1. Co3 Ir1 Ru1 [Cm]: DFT (PBEsol) N(E) within ~0.4 eV of E<sub>F</sub> 1.443 states/eV per atom, spin polarization near the Fermi level -4.67 %, maximum spin magnetic moment on a single atom 0.881 μ_B
2. Co1 Ge6 Ir2 Mn3 [Cmmm]: MACE-MPA-0 (machine-learned potential) volume per atom 16 Å^3/atom
3. Cu1 Ni1 [Pm-3m], (110) slab, 6.0 Å thick film: MEAM (force field) surface formation energy 1.3 J/m²
4. C2 Hf1 Si1 [P3m1], As incorporated on the C sublattice (next to 1 Si), on 1 of 16 sublattice sites: PET-OMat-S (machine-learned potential) energy of substitution 2.7 eV
5. cubic mercury(II) telluride [F-43m], (110) slab, 4.6 Å thick film: DFT (PBE) (remark: doubtful: it includes the strain energy of another functional's geometry) surface formation energy 0.1 J/m²
6. Cs2 K1 Rb1 S6 [Cm], (010) slab, 15.3 Å thick film: DFT (r2SCAN) (remark: doubtful: it includes the strain energy of another functional's geometry) surface formation energy 0.3 J/m²
7. ordered In<sub>0.6</sub>Al<sub>0.4</sub>As [Cm], Pb incorporated on the In sublattice (site 2 of 2), on 1 of 9 sublattice sites: mBJ calculated largest energy gap near the Fermi level 0.560 eV, calculated energy of the lowest unoccupied state relative to the highest occupied state 0.000 eV
8. PtNiCuAl2 [P3m1], (11-20) surface, 8.1 Å film: DFT (PBEsol) surface formation energy 1.7 J/m²
9. 4H-ZnS [P63mc]: PBE+D3(BJ) calculated largest energy gap near the Fermi level 2.271 eV, calculated energy of the lowest unoccupied state relative to the highest occupied state 2.271 eV; vs measured: band gap 3.85 eV (4H)
10. Ba1 O6 Ru2 Sr1 [Imm2], neutral O vacancy (site 1 of 3), 30-atom simulation cell: DFT (r2SCAN) N(E) within ~0.4 eV of E<sub>F</sub> 0.302 states/eV per atom, spin polarization near the Fermi level -64.79 %, net spin magnetic moment per cell 12.01 μ_B, maximum spin magnetic moment on a single atom 1.532 μ_B
11. Bi1 Sb1 Se3, two-dimensional crystal: DFT (PBE) mean nearest-neighbor separation 2.851 angstrom, z<sub>max</sub> − z<sub>min</sub> of the atomic positions 6.969 angstrom, cell parameter a 7.153 angstrom, unit cell dimension b 12.39 angstrom, average distance from Se to its 3 nearest neighbors 2.913 angstrom
12. GaAlPSb [Cm], Ni substituting for Al, under -1.5% of biaxial strain in the (10-10) plane (on the ordered crystal's own axes), 1 in 9: DFT (PBEsol) cell parameter a 7.042 angstrom, unit cell dimension b 4.026 angstrom, c-axis lattice parameter 7.028 angstrom, mean dopant-site bond length (CN = 4) 2.293 angstrom, ΔV<sub>atom</sub>/V<sub>atom</sub> -1.491 %
13. RbC8 [P6/mmm], (10-10) surface, 17.1 Å film: DFT (LDA) mean nearest-neighbor separation 1.589 angstrom, slab thickness d between the centres of the outermost atoms 17.79 angstrom, minimum distance between any two atoms 1.417 angstrom
14. 3C-carborundum: non-SCC DFTB (tight binding) volume per atom 11 Å^3/atom; vs measured: volume 10.35 Å³/atom (diffraction)
15. TiNbO4 [I-4m2], (100) surface, 7.8 Å film: RPBE N(E) within ~0.2 eV of E<sub>F</sub> 0.171 states/eV per atom
16. CuAl2-type AgIn<sub>2</sub>: DFT (r2SCAN) (remark: doubtful) N(E) within ~0.4 eV of E<sub>F</sub> 0.379 states/eV per atom
17. ordered InP<sub>0.6</sub>As<sub>0.4</sub> [I-4m2], (100) slab, 8.6 Å thick film: DFT (PBE) mean nearest-neighbor separation 2.586 angstrom, slab thickness d between the centres of the outermost atoms 7.125 angstrom, minimum distance between any two atoms 2.544 angstrom
18. Ta3Mo2 [Fmmm]: DFT (PBEsol) cell parameter a 3.206 angstrom, unit cell dimension b 4.606 angstrom, c-axis lattice parameter 22.54 angstrom, volumetric mass density 14.66 g/cm³, mean nearest-neighbor separation 2.719 angstrom, minimum distance between any two atoms 2.657 angstrom
19. BeZn3S3Se [R3m]: DFT (PBEsol) (remark: without LO-TO splitting) maximum zone-center phonon frequency (no LO-TO splitting) 591 cm-1
20. Te4 Ti5 [I4/m], neutral N interstitial defect, 27-atom simulation cell: DFT (PBEsol) N(E) within ~0.4 eV of E<sub>F</sub> 0.724 states/eV per atom
21. layered LiCoO2 [R-3m], Sn substituting for Co, under +2% of biaxial strain in the (0001) plane, 1 in 13: DFT (r2SCAN) net spin magnetic moment per cell 1 μ_B, maximum spin magnetic moment on a single atom 0.170 μ_B
22. SnSi3C4 [P3m1], Sc substituting for Sn, under +1.5% of biaxial strain in the (0001) plane (on the ordered crystal's own axes), 1 in 4: DFT (PBE) (remark: doubtful: the moment doesn't fit the electron count, so bands are partly filled on this k-mesh) net spin magnetic moment per cell 0.744 μ_B, maximum spin magnetic moment on a single atom 0.069 μ_B
23. ordered In<sub>0.5</sub>Ga<sub>0.5</sub>N [Pmn2<sub>1</sub>], (100) slab, 10.0 Å thick film: RPBE CBM depth below vacuum 4.2 eV
24. cobalt monoboride [Pnma], (001) slab, 3.9 Å thick film: DFT (PBE) surface formation energy 3.0 J/m²